## AlB2-type CrB2 in P6/mmm, (11-20) surface, 4.4 Å film
r2SCAN results
electronic density of states near the Fermi level (within about 0.2 eV): 0.326 states/eV per atom
DOS spin polarization near EF: -11.98 %
largest atomic spin magnetic moment: 1.206 Bohr magnetons

## WMo2Te6 in P3m1, Re_Mo center (site 2 of 2), substituted fraction x = 1/8
rev-vdW-DF2 results
remark: doubtful
unit cell dimension c: 21.18 Å

## SrHfZn2Cd2Sb4 in P2/m
PBEsol results
electronic density of states near the Fermi level (within about 0.4 eV): 0.379 states/eV per atom

## Cd2HgZn2S5 in R3m, (11-20) surface, 4.0 Å film
r2SCAN results
CBM depth below vacuum: 3.72 eV

## CrB4 in Immm, (110) surface, 9.7 Å film
LDA results
remark: doubtful
work function: 5.46 eV

## In3P2As in I-4m2, (100) surface, slab thickness = 8.5 Å
PBE+D3(BJ) results
CBM depth below vacuum: 4.05 eV

## RuNiSi2 in P21, (100) surface, slab thickness = 9.1 Å
r2SCAN results
remark: doubtful: it includes the strain energy of another functional's geometry
surface energy σ: 2.56 J m⁻²

## CrB, (001) slab, thickness ≈ 9 Å, W substituted for the outermost Cr
PBEsol results
electronic density of states near the Fermi level (within about 0.2 eV): 0.755 states/eV per atom

## rock-salt RbBr in Fm-3m, S substituting for Br, 25% S
PBE results
total spin moment ms of the cell: 1 Bohr magnetons
largest atomic spin magnetic moment: 0.848 Bohr magnetons

## HfTiGeSi3 in C2
rVV10 results
electronic density of states near the Fermi level (within about 0.4 eV): 0.343 states/eV per atom

## Co2SiO4 in I41/amd, Ga_Si center, substituted fraction x = 1/4
AM05 results
electronic density of states near the Fermi level (within about 0.4 eV): 0.632 states/eV per atom
DOS spin polarization near EF: -90.29 %
total spin moment ms of the cell: 25 Bohr magnetons
largest atomic spin magnetic moment: 2.644 Bohr magnetons

## Ga2AlAs2Sb in P3m1
PET-MAD-S 1.6 (machine-learned potential) results
lowest q = 0 optical phonon frequency ν_opt (minus sign if imaginary): 51.94 1/cm

## BiTeCl in P63mc, freestanding sheet, 2 monolayers
HSE06@PBE results
calculated lowest direct band-gap energy E_dir: 1.768 eV
observed: bulk BiTeCl (polar hexagonal layered, P63mc): band gap 0.7 eV (optical spectroscopy)

## CdHgZnS3 in P3m1
PBE results
remark: doubtful: it includes the strain energy of another functional's geometry
formation energy per atom: -0.49 eV/atom

## alpha-cristobalite SiO2 in P43212, (001) surface, 7.0 Å film
r2SCAN+D4 results
valence band maximum below the vacuum level: 8.40 eV
observed: SiO2 (amorphous): ionisation energy 9.4 eV

## WTe2 in Pmn21, sheet, 1 layer
rev-vdW-DF2 results
electronic density of states near the Fermi level (within about 0.2 eV): 0.172 states/eV per atom

## TaNbAsP in Imm2, (010) surface, slab thickness = 10.2 Å
PBEsol results
electronic density of states near the Fermi level (within about 0.2 eV): 0.563 states/eV per atom

## Sc2AlN3 in P21/m
PET-OMat-S (machine-learned potential) results
bulk modulus B0: 206 GPa

## Hf2N2O in C2/c, (001) surface, slab thickness = 9.6 Å
PBEsol results
surface energy σ: 2.29 J m⁻²

## cubic ReO3 in Pm-3m, Ta_Re center, substituted fraction x = 1/8
PET-MAD-S 1.6 (machine-learned potential) results
energy of substitution: -3.79 eV

## CuSnO2 in P4/nmm
PBEsol results
electronic density of states near the Fermi level (within about 0.2 eV): 0.326 states/eV per atom

## AgCuSn in I4/mmm
PET-OMat-S (machine-learned potential) results
shear modulus (VRH average): 20.32 GPa
isotropic Young's modulus in the Voigt–Reuss–Hill (VRH) scheme: 55.98 GPa
C11: 101.6 GPa
C12: 49.66 GPa
C13: 66.81 GPa
C33: 131.8 GPa

## CaCu5-type YNi5
PBE results
length of lattice vector a: 4.887 Å
unit cell dimension c: 3.961 Å
observed: a = 4.892, c = 3.975 Å

## InAl2N3 in P3m1, v_Al^{0} center (site 4 of 4), simulation box of 48 atoms
r2SCAN results
mean outward relaxation of the nearest neighbours around the defect: 0.241 Å
maximum host-atom displacement Δr_max: 0.253 Å